First-principles data

crystal  space group  system  expt.  method  remark  result
C26H16O2  #14  (010) biaxial strain, ε = +2%  -  r2SCAN+D3(BJ)-ATM  -  calculated band gap 2.04 eV
Bi2N2O2Si  #164  -  -  DFT-LDA  -  hole mass (harmonic mean over directions) 1.094 m_e
In5N2PAs2  Imm2  -  -  r2SCAN meta-GGA  -  density of states within about 0.2 eV of the Fermi level 0.024 states/eV per atom
LuSe5  #63  ε_biax = +3% in the (010) plane, all other strains zero  -  optB88-vdW  -  density of states within about 0.4 eV of the Fermi level 0.604 states/eV per atom
AuCl4Tl  #12  lattice parameters set to AuTlBr4 values  -  mTASK  doubtful  mean electron effective mass 1.75 electron masses
CaCuBi  F-43m  -  -  DFT (PBEsol)  -  bulk modulus 55 GPa
Cd5Hg2Se2Te5  #160  -  -  DFT-LDA  doubtful: it includes the strain energy of another functional's geometry  formation energy -0.27 eV per atom
LiRuO3  R-3  -  -  r2SCAN meta-GGA  -  formation energy -1.41 eV per atom
IrMnMoTa  #215  -  -  r2SCAN meta-GGA  doubtful  density of states within about 0.4 eV of the Fermi level 0.680 states/eV per atom; spin polarisation near the Fermi level 70.62 %; shear modulus (Hill average) 92.81 GPa; Young's modulus (Hill average) 243.4 GPa; highest zone-centre vibration of the computed cell 250.3 cm⁻¹; largest spin moment on one atom 3.585 μB
Mn2Ge  P63/mmc  +1.5% biaxial strain in the (0001) plane  -  DFT (PBEsol)  -  density of states within about 0.2 eV of the Fermi level 0.943 states/eV per atom; spin polarisation near the Fermi level -16.35 %; largest spin moment on one atom 2.310 μB; magnetocrystalline anisotropy (positive for an easy axis) 0.174 meV/atom; magnetocrystalline anisotropy per volume (positive for an easy axis) 2.230 MJ/m³; orbital moment of the most magnetic element 0.032 μB
selenious anhydride  #26  (010) biaxial strain, ε = -2%  -  DFT-LDA  -  mean electron effective mass 1.13 electron masses
AlCl6In  #5  ε = +1.5% along [100], all other strain components zero  -  DD-PBE0  -  onset of strong absorption (10 per μm) 6.877 eV; reflectance at 589 nm 7.170 %; refractive index at 589 nm 1.731; extinction coefficient at 589 nm 0.000; refractive index at 193 nm 2.032; extinction coefficient at 193 nm 0.000
Cd4HgS4Te  #8  -  -  Stillinger-Weber (force field)  -  lowest optical phonon at the zone centre (negative if imaginary) 57.17 cm⁻¹
CoNi6Pt  #187  -  -  EAM (force field)  -  volume 11.1 Å³ per atom
Ni7Pt  #187  (0001) biaxial strain, ε = +1.2%  -  DFT (PBEsol)  doubtful  energy relative to the unstrained cell 4.240 meV/atom
MgSe3TeZn3  #38  -  -  HSE06 hybrid DFT  -  calculated band gap 2.12 eV
BaCrNbO6Sr  #216  FM spin arrangement  -  WC  -  largest spin moment on one atom 2.879 μB
BLiSe2  #122  -1.5% strain applied along the [001] axis  -  HSE06 hybrid DFT  -  calculated band gap 2.77 eV
Al4HoNi4Zn4  #139  -  -  DFT (PBE)  -  volume 14.2 Å³ per atom
Cu5Cd2Al  I4/mmm  -  -  r2SCAN+SOC  -  formation energy -0.05 eV per atom
Mg2Cu  P-3m1  -  Mg2Cu (Fddd): formation enthalpy = -29 kJ/mol (by calorimetry)  WC  -  formation energy 0.12 eV per atom
Al2As3B2N  #38  -  -  optB88-vdW  -  density of states within about 0.2 eV of the Fermi level 0.137 states/eV per atom
Co3NiRh  #44  -  -  MACE-MPA-0 (machine-learned potential)  -  volume 11.8 Å³ per atom
La3Mg3PdPt2  #189  ε_biax = +1% in the (0001) plane, all other strains zero  -  DFT (PBEsol)  -  density of states within about 0.2 eV of the Fermi level 0.731 states/eV per atom; energy relative to the unstrained cell 2.196 meV/atom; mean in-plane stress, positive in tension 1.489 GPa
As2Bi3Ga3In2  #44  -  -  SevenNet-0 (machine-learned potential)  -  shear modulus (Hill average) 12.88 GPa; Young's modulus (Hill average) 34.55 GPa; Poisson's ratio (Hill average) 0.341; longitudinal speed of sound in a polycrystal 2.898 km/s; transverse speed of sound in a polycrystal 1.422 km/s; elastic Debye temperature 150.2 K
AuBiIn2  #160  -  -  DFT (PBEsol)  -  formation energy -0.06 eV per atom
CrF6K  #148  120-degree spiral spin configuration  -  HSE06 hybrid DFT  -  largest spin moment on one atom 0.858 μB; energy relative to the parallel start 0.338 meV per Cr atom
F5ScSn  #71  -  -  PET-MAD-S 1.6 (machine-learned potential)  -  volume 17.4 Å³ per atom
Pt7Rh  #225  -  -  PET-OMat-S (machine-learned potential)  -  volume 15.4 Å³ per atom
YPS  #11  -  -  HSE06 hybrid DFT  -  calculated band gap 7.07 eV
N2OTaY  #26  -  -  MACE-MPA-0 (machine-learned potential)  -  shear modulus (Hill average) 50.15 GPa; Young's modulus (Hill average) 132.1 GPa; Poisson's ratio (Hill average) 0.317; longitudinal speed of sound in a polycrystal 4.866 km/s; transverse speed of sound in a polycrystal 2.518 km/s; elastic Debye temperature 355.3 K
Ta5Mn4Ni  P4/mmm  -  -  PBEsol+DMFT  -  largest lasting moment of a d shell in the paramagnet 0.178 μB; largest instantaneous moment of a d shell 1.756 μB; mass enhancement of the quasiparticles 1.235